* AuGaS2 (space group P42/m): PET-OMat-S (machine-learned potential) B<sub>0</sub> 7 GPa
* Cd<sub>3</sub>Rh<sub>2</sub> (space group P-3m1): optPBE-vdW calculated VBM–CBM gap 0.0 eV
* Pd3NiAu2 (space group P4/mmm), spins ferromagnetic: r²SCAN electronic density of states near the Fermi level (within about 0.4 eV) 0.700 states/eV per atom, spin polarization near E<sub>F</sub> -43.91 %, largest atomic spin magnetic moment 1.103 μB
* Bi<sub>2</sub>GaLaO<sub>6</sub> (space group R3): r²SCAN (remark: doubtful) harmonic mean of the directional hole effective masses 2.643 m0
* ordered Cs<sub>0.5</sub>Na<sub>0.5</sub>Br (space group P4/nmm), on the lattice of CsAgBr2: GGA-PBEsol calculated VBM–CBM gap 4.1 eV
* InSbSe4 (space group P-1): PBEsol+D3(BJ) electronic density of states near the Fermi level (within about 0.4 eV) 0.356 states/eV per atom
* Bi<sub>3</sub>ScSe<sub>4</sub>Te<sub>2</sub> (space group Cm): r2SCAN+D3(BJ) (remark: doubtful) harmonic mean of the directional hole effective masses 0.527 m0
* Al3Ga3S6TeSe2 (space group Cm), +3% biaxial strain in the (001) plane: r2SCAN+rVV10 harmonic mean of the directional hole effective masses 0.861 m0
* zirconium trisulfide (space group P2<sub>1</sub>/m), +4.5% shear strain between [001] and [010]: SCAN+rVV10 harmonic mean of the directional hole effective masses 0.747 m0, strain energy 2.392 meV atom⁻¹, shear stress 0.704 GPa; vs lab value: unstrained ZrS3 (P21/m): hole mass 0.49 m_e (along a, nano-ARPES)
* CdCl<sub>12</sub>Cs<sub>4</sub>Sc<sub>2</sub> (space group R-3m), +2.25% shear strain between [11-20] and [1-100]: r²SCAN (remark: doubtful) CBM effective mass 2.39 m0
* Ag<sub>2</sub>Al<sub>2</sub>NiRhTi<sub>2</sub> (space group Fmm2): rev-vdW-DF2 (remark: doubtful: it includes the strain energy of another functional's geometry) energy relative to the P-4m2 ordering 54.02 meV atom⁻¹
* calcium tungsten oxide (space group I4<sub>1</sub>/a), +1.5% uniaxial strain along [001]: r²SCAN strain energy 0.836 meV atom⁻¹, uniaxial stress (tension positive) 1.643 GPa
* ordered Ge<sub>0.5</sub>Si<sub>3.5</sub>C (space group R3m): GFN1-xTB (tight binding) electronic density of states near the Fermi level (within about 0.2 eV) 0.079 states/eV per atom
* HfCo5 (space group F-43m): HISS calculated VBM–CBM gap 0.0 eV
* C<sub>18</sub>H<sub>15</sub>ClF<sub>3</sub>NO (space group P1): TASK (remark: doubtful) harmonic mean of the directional hole effective masses 6.054 m0
* tetragonal BFO, +3% uniaxial strain along [100]: rev-vdW-DF2 (remark: doubtful) harmonic mean of the directional hole effective masses 2.379 m0